DFT results

Formula  Symmetry  System  Method  Remark  Calculated energy band gap [eV]  measured
trigonal Te  P3121  +1.5% biaxial strain in the (0001) plane  LDA  doubtful: the gap is so narrow that the bands may be crossed or inverted  0.0  unstrained Te (hexagonal, P3121): band gap = 0.33 eV
CdCl2-type magnesium chloride  -  -  HSE06@PBE  -  6.9  band gap = 9.2 eV
HfMn6Sn6  P6/mmm  -  PBEsol  -  0.0  -
iron trigallide  P4$_2$/mnm, tetragonal  +2.4% isotropic strain within the (001) plane  r2SCAN  -  0.5  -
3C-SiC  F-43m  +2.4% uniaxial strain along [001], other dimensions held  RPBE  -  1.3  unstrained SiC (β (cubic, diamond-type), F-43m): band gap = 2.2 eV
CuC$_2$N$_2$S$_2$  P$\bar{1}$, triclinic  -  PBE  -  0.0  band gap = 1.3 eV (triclinic chain structure, powder, diffuse reflectance)
ZrWS$_4$  P$\bar{6}$m2, hexagonal  -2% isotropic strain within the (0001) plane  GFN1-xTB (tight binding)  doubtful: it relaxed to a cell whose proportions differ from the given one's by over 8%  0.0  -
MoSSe  -  sheet, -3% equibiaxial in-plane strain  HSE06@PBE  -  2.1  -
Hf$_3$N$_2$O$_3$  Cmcm, orthorhombic  ε_[100] = -1.5%, uniaxial  PBE  -  3.4  -
NaLaZr$_2$O$_6$  P4/mmm, tetragonal  under an applied pressure of 4 GPa  HSE06@PBE  -  5.0  -
HfCo$_5$NiGe$_6$  Cmm2, orthorhombic  under an applied pressure of 5 GPa  PBEsol  -  0.0  -
NaBi2  Fd-3m  -  LDA  -  0.0  -
HfZr$_2$Ti$_2$N$_5$  I4/mmm, tetragonal  -2.4% isotropic strain within the (110) plane  revPBE  -  0.0  -
HfZrO4  Cmmm  -  HSE06@PBE  -  5.5  -
ordered MoS₀.₂₅Se₀.₂₅Te₁.₅  -  freestanding sheet  LDA  -  0.0  -
SrSnPb2  P4/mmm  at 1.5 GPa  PBE+D3(BJ)  -  0.0  -